DFT results

1. Al₂ScSn (P4/mmm, no. 123), constrained to the Mg₂ScSn lattice: rSCAN electronic density of states near the Fermi level (within about 0.2 eV) 0.503 states/eV per atom
2. AlZr₃ (P6̄m2, no. 187): DFT-PBEsol electronic density of states near the Fermi level (within about 0.2 eV) 1.162 states/eV per atom, average vF 2.807 10⁵ m/s, unscreened plasma energy averaged over polarisation directions 3.982 eV, ωp (basal plane) 4.082 eV, ωp ∥ c 3.773 eV, mean ρ0 × λ over crystal directions 11.97 10⁻¹⁶ Ω m²
3. GaRh₃ (I4/mmm, no. 139): optPBE-vdW electronic density of states near the Fermi level (within about 0.2 eV) 0.891 states/eV per atom, average vF 2.124 10⁵ m/s
4. TiTaAlC (P6̄m2, no. 187): SCAN+rVV10 electronic density of states near the Fermi level (within about 0.2 eV) 0.334 states/eV per atom
5. NbCd3 (Pm-3m): SCAN electronic density of states near the Fermi level (within about 0.2 eV) 0.398 states/eV per atom, average vF 5.050 10⁵ m/s
6. Ta₂NbGeSi₅ (C2, no. 5): DFT (LDA) electronic density of states near the Fermi level (within about 0.2 eV) 0.366 states/eV per atom
7. fluorite-type PtAl2 (Fm-3m): DFT (LDA) electronic density of states near the Fermi level (within about 0.2 eV) 0.390 states/eV per atom, average vF 9.981 10⁵ m/s
8. LaSn₂ (P3̄m1, no. 164): SG4 electronic density of states near the Fermi level (within about 0.2 eV) 0.674 states/eV per atom, average vF 5.354 10⁵ m/s, unscreened plasma energy averaged over polarisation directions 4.886 eV, ωp (basal plane) 5.243 eV, ωp ∥ c 4.078 eV, mean ρ0 × λ over crystal directions 13.56 10⁻¹⁶ Ω m²
9. Ti₅V (P6̄2m, no. 189): HSEsol+SOC electronic density of states near the Fermi level (within about 0.2 eV) 0.990 states/eV per atom
10. Ag₄Si (I4̄2m, no. 121): r2SCAN+D3(BJ) electronic density of states near the Fermi level (within about 0.2 eV) 0.111 states/eV per atom
11. Nb3Mo5 (Amm2): AM05 electronic density of states near the Fermi level (within about 0.2 eV) 0.554 states/eV per atom
12. ZrAuCu2 (Pmm2): MS2 electronic density of states near the Fermi level (within about 0.2 eV) 0.518 states/eV per atom, average vF 4.997 10⁵ m/s
13. PdSb₂ (Pnnm, no. 58), -1.2% [010] uniaxial strain: DFT-r2SCAN electronic density of states near the Fermi level (within about 0.2 eV) 0.352 states/eV per atom, ΔE vs. the undeformed cell 1.419 meV per atom, uniaxial stress (+ tensile, − compressive) -1.753 GPa
14. CdHf₃N₄ (Pm3̄m, no. 221): DFT (LDA) electronic density of states near the Fermi level (within about 0.2 eV) 0.160 states/eV per atom
15. MoAgNi₂ (I4̄m2, no. 119), constrained to the MoRuNi₂ lattice: DFT-HSE06 electronic density of states near the Fermi level (within about 0.2 eV) 0.559 states/eV per atom, near-EF spin polarization -19.21 %, largest local spin magnetic moment μ_spin 0.519 μB
16. famatinite Cu₃SbS₄ (I4̄2m, no. 121), biaxial ε∥ = +0.8%, (100) plane: DFT-PBEsol electronic density of states near the Fermi level (within about 0.2 eV) 0.273 states/eV per atom, ΔE vs. the undeformed cell 0.622 meV per atom, mean in-plane stress (negative in compression) 0.648 GPa
17. AgInGa₂ (Pmm2, no. 25): DFT-PBEsol (remark: doubtful) electronic density of states near the Fermi level (within about 0.2 eV) 0.416 states/eV per atom, average vF 9.038 10⁵ m/s
18. CdPt₂Si₂ (C2/m, no. 12): DFT-HSE06 electronic density of states near the Fermi level (within about 0.2 eV) 0.259 states/eV per atom
19. CaInSeS (R3m, no. 160), constrained to the CaYSeS lattice: DFT-PBEsol electronic density of states near the Fermi level (within about 0.2 eV) 0.697 states/eV per atom, average vF 2.378 10⁵ m/s
20. Ru₂C (Pnnm, no. 58), constrained to the Co₂C lattice: DFT-HSE06 electronic density of states near the Fermi level (within about 0.2 eV) 0.586 states/eV per atom
21. PtZnGa (P6̄2m, no. 189): DFT-HSE06 electronic density of states near the Fermi level (within about 0.2 eV) 0.195 states/eV per atom
22. La₂InGa₃Al₄ (Amm2, no. 38), [001] axis strained by +1.6%, remaining dimensions unchanged: HSE12s electronic density of states near the Fermi level (within about 0.2 eV) 0.445 states/eV per atom, ΔE vs. the undeformed cell 1.963 meV per atom, uniaxial stress (+ tensile, − compressive) 1.740 GPa
23. beta-WP₂, applied [010]–[100] shear of +2.25%: DFT-r2SCAN electronic density of states near the Fermi level (within about 0.2 eV) 0.166 states/eV per atom, unscreened plasma energy averaged over polarisation directions 2.351 eV, mean ρ0 × λ over crystal directions 41.86 10⁻¹⁶ Ω m², ΔE vs. the undeformed cell 3.193 meV per atom, tangential stress 3.072 GPa
24. Zr2AlC (R3m): WC electronic density of states near the Fermi level (within about 0.2 eV) 0.371 states/eV per atom, average vF 4.480 10⁵ m/s
25. La₃ZnIn₂ (P4/mmm, no. 123): PBEsol+SOC electronic density of states near the Fermi level (within about 0.2 eV) 0.870 states/eV per atom
26. ScAgGa (P6̄m2, no. 187): HISS electronic density of states near the Fermi level (within about 0.2 eV) 0.384 states/eV per atom, average vF 6.617 10⁵ m/s, Hill shear modulus 56.82 GPa, Hill-averaged Young's modulus 141.4 GPa, single-crystal elastic constant C11 201.9 GPa, single-crystal elastic constant C12 70.29 GPa
27. RhZnSn (F4̄3m, no. 216): DFT-PBEsol electronic density of states near the Fermi level (within about 0.2 eV) 0.501 states/eV per atom, average vF 8.372 10⁵ m/s, Hill shear modulus 24.76 GPa, Hill-averaged Young's modulus 69.61 GPa, single-crystal elastic constant C11 150.6 GPa, single-crystal elastic constant C12 109.6 GPa
28. SrAgIn (Imm2), -2.25% biaxial strain in the (001) plane, other dimensions held: DFT (LDA) electronic density of states near the Fermi level (within about 0.2 eV) 0.592 states/eV per atom
29. CrCuTe4 (P2/m): PBEsol+SOC electronic density of states near the Fermi level (within about 0.2 eV) 0.408 states/eV per atom, largest local spin magnetic moment μ_spin 2.840 μB, largest absolute orbital contribution to an atom's magnetic moment 0.003 μB
30. CaCu₂Al₃ (P6/mmm, no. 191): HISS electronic density of states near the Fermi level (within about 0.2 eV) 0.228 states/eV per atom
31. CaRhSi3 (I4mm), on the lattice of CaRhGe3: DFT-PBEsol electronic density of states near the Fermi level (within about 0.2 eV) 0.391 states/eV per atom, unscreened plasma energy averaged over polarisation directions 4.245 eV, ωp (basal plane) 4.046 eV, ωp ∥ c 4.617 eV, mean ρ0 × λ over crystal directions 17.02 10⁻¹⁶ Ω m², product of resistivity and electron mean free path in the ab plane 18.90 10⁻¹⁶ Ω m²
32. Mo (Im-3m), +0.5% uniaxial strain along [110]: DFT (LDA) electronic density of states near the Fermi level (within about 0.2 eV) 0.627 states/eV per atom, average vF 8.128 10⁵ m/s, unscreened plasma energy averaged over polarisation directions 9.024 eV, mean ρ0 × λ over crystal directions 5.732 10⁻¹⁶ Ω m², ΔE vs. the undeformed cell 0.347 meV per atom, uniaxial stress (+ tensile, − compressive) 1.591 GPa; vs expt.: Mo (Im-3m): product of resistivity and mean free path = 7.7 10⁻¹⁶ Ω m² (film, 295 K, by Fuchs' model, Fuchs-Sondheimer fit of resistivity against thickness); unstrained Mo (Im-3m): plasma energy = 5.78 eV (from infrared Drude fit, optical)